First-principles data

Q: What does revPBE give for a (010)-oriented surface of diaspore (HAlO2) in Pnma (7.1 Å thick film)?
A: The computed energy band gap is 4.04 eV.

Q: What does DFT (PBEsol) give for a (100)-oriented surface of In3NAs2 in Imm2 (8.0 Å thick film)?
A: The computed energy band gap is 0.76 eV.

Q: What does HSE06@PBE give for a (100)-oriented surface of Cd2ZnSe3 in I-4m2 (8.5 Å thick film)?
A: The computed energy band gap is 2.19 eV.
As measured, bulk Cd2ZnSe3 (alloy, P63mc) has a band gap of 1.99 eV (295 K, photoluminescence).

Q: What does LDA (VWN)+SOC give for PtTe in R-3m?
A: The computed energy band gap is 0.00 eV.
Measurements on it find a band gap of 0 eV (a metal, no gap).